First-principles data

PbCdS2 (space group P3m1), at 1.5 GPa
functional: hybrid DFT (HSE06)
calculated smallest direct gap: 2.577 eV

Al₃PAs₂ (space group I4̄m2), +3.6% uniaxial strain along [001], other dimensions held
functional: HSE06@PBE
calculated smallest direct gap: 2.521 eV

ilmenite-type magnesium metagermanate
functional: hybrid DFT (HSE06)
calculated smallest direct gap: 5.548 eV
experimental value: MgGeO3 (Pbca): optical gap 5.68 eV (polycrystal, 295 K, diffuse reflectance)

Ba₂HfZrO₆ (space group P4/mmm), at 3 GPa
functional: PBE0@PBE
calculated smallest direct gap: 6.108 eV

ordered In₀.₆Ga₀.₄As (space group R3m), -0.8% biaxial strain in the (11-20) plane
functional: DFT (r2SCAN)
remark: doubtful: the gap is so narrow that the bands may be crossed or inverted
calculated smallest direct gap: 0.094 eV

Cs₂Pb₂Cl₃I₃ (space group P4̄m2)
functional: hybrid DFT (HSE06)
calculated smallest direct gap: 2.599 eV

ordered GaSe₀.₇₅S₀.₂₅ (space group Cm)
functional: PBEsol+D3
calculated smallest direct gap: 1.049 eV

ordered Cd₀.₅Zn₀.₅F₂ (space group I4₁/amd)
functional: HSE06@PBE
calculated smallest direct gap: 5.001 eV

Y2CH2 (space group I-4m2)
functional: WC
calculated smallest direct gap: 1.337 eV

rhombohedral barium titanium oxide
functional: WC
calculated smallest direct gap: 2.652 eV
experimental value: BaTiO3 (P4mm): smallest direct gap 3.05 eV (298 K, optical absorption)

K2AgLuCl6 (space group Fm-3m)
functional: DFT (PBE)
calculated smallest direct gap: 3.836 eV

CaSrZr2O6 (space group Amm2)
functional: DFT-LDA
calculated smallest direct gap: 3.812 eV

InAlO₃ (space group R3̄c), on the lattice of LaAlO3
functional: HSE06@PBE
calculated smallest direct gap: 2.853 eV

SnGeO4 (space group P-421m)
functional: HSEsol
calculated smallest direct gap: 2.813 eV

cadmium(II) sulfide (CdS), two-dimensional (2D) nanosheet
functional: HSE06@PBE
calculated smallest direct gap: 3.187 eV

ordered AlP₀.₆As₀.₄ (space group R3m), on the lattice of Ga5P3As2
functional: DFT-LDA
calculated smallest direct gap: 1.936 eV